According to r2SCAN, Reuss's bound at 300 K, β-silicon carbide has a bulk modulus K of 221 GPa. In the lab, SiC (F-43m) shows a bulk modulus of 224 GPa (β (cubic)). According to r2SCAN0, LuCoC2 in Amm2 has a lattice parameter along the a axis of 3.453 angstrom, a unit-cell parameter b of 4.413 angstrom and a c-axis length of 6.026 angstrom. Experiment gives it a = 3.421, b = 4.488, c = 5.989 Å (295 K, powder X-ray diffraction, on the paper's own axes). According to revPBE, Cd4P2I3 in Pbca has an atomic volume of 31.6 Å³ per atom. Measurements on it find a volume of 28.83 Å³/atom (diffraction). At the r2SCAN0 level, EuBiW2O9 in Pnma (at the r2SCAN geometry) shows a calculated bandgap of 4.15 eV. At the HISS level, perovskite holmium cobaltite (geometry: r2SCAN+U) (remark: 4f levels left out) shows a calculated bandgap of 4.15 eV. According to G0W0@PBE, stibnite (antimony trisulfide) (geometry: r2SCAN-rVV10) has a calculated bandgap of 1.81 eV. Measurements on it find a band gap of 1.72 eV (stibnite). At the HSE level, Ti5Ge3 in P63/mcm shows a spin contribution to the Ti magnetic moment of 0.29 μB. According to optB88-vdW, Ruddlesden-Popper strontium orthotitanate in I4/mmm has a lattice parameter along the a axis of 3.898 angstrom and a c-axis length of 12.623 angstrom. In experiments on it, a = 3.879, c = 12.593 Å (tetragonal layered perovskite, powder, from SrCO3 + TiO2, annealed 1100 C, X-ray diffraction). At the PBEsol-1/2 level, Ba5(BO3)3F in Pnma (at the r2SCAN geometry) shows a calculated bandgap of 6.97 eV. As measured, it has an optical gap of 5.3 eV (orthorhombic, Sr5(BO3)3F type, single crystal, 300 K, optical absorption). At the PBE0 level, Co2TiSi in Fm-3m shows a net magnetic moment μ of 0.50 Bohr magnetons per atom. Measurements on it find a saturation moment per atom of 0.49 μB (L2_1). According to RPBE, alpha-tin in Fd-3m has an elastic stiffness coefficient c33 of 51.1 GPa, an elastic stiffness coefficient c44 of 25.2 GPa and an elastic stiffness coefficient c66 of 25.2 GPa. Experiment gives it a C44 of 36.2 GPa (gray tin). According to revPBE+D3, BaGd2ZnO5 in Pnma (remark: of the electrons alone, at long wavelengths) has a RI of 2.19 and a double refraction of 0.0341.